{"compound": "Cr2FeGaN", "space_group": "#123", "system": "neutral iron-on-chromium antisite defect, supercell size: 30 atoms", "method": "r2SCAN", "remark": "doubtful: the cell may not be fully relaxed", "maximum host-atom displacement [angstrom]": 0.220}
{"compound": "CaN6", "space_group": "#70", "system": "selenium on the nitrogen site (3-fold site), 2.08% Se doping", "method": "PBEsol", "total magnetization of the cell [Bohr magnetons]": 1, "maximum local spin moment [Bohr magnetons]": 0.158}
{"compound": "In4Se3S", "system": "antimony on the selenium site (site 3 of 3) in a sheet, 1 in every 12 substituted", "method": "LDA", "remark": "doubtful: it includes the strain energy of another functional's geometry", "substitution energy E_sub [eV]": 2.2}
{"compound": "LaCoGe3 (100)", "space_group": "#107", "system": "4.3-Å-thick slab", "measured": "bulk LaCoGe3 (I4mm): band gap 0 eV (a metal, no gap)", "method": "HSE06", "computed bandgap [eV]": 0.0}
{"compound": "HfZrRuCo (110)", "space_group": "#216", "system": "4.5-Å-thick slab", "method": "LDA", "net magnetization [Bohr magnetons per atom]": 0.0}
{"compound": "SrSbO2Cl", "space_group": "P21/m", "system": "(110) surface, 10.5 Å film", "method": "r²SCAN+rVV10", "computed bandgap [eV]": 3.6}
{"compound": "Ba2FeNbO6", "space_group": "#123", "system": "hafnium on the niobium site, 1 in every 4 substituted", "method": "HSE12", "remark": "not the ground state", "maximum local spin moment [Bohr magnetons]": 4.164}
{"compound": "CaCu2O3", "space_group": "#59", "method": "OFR2", "mean density of states in a window of roughly ±0.4 eV centred on E_F [states/eV per atom]": 0.285}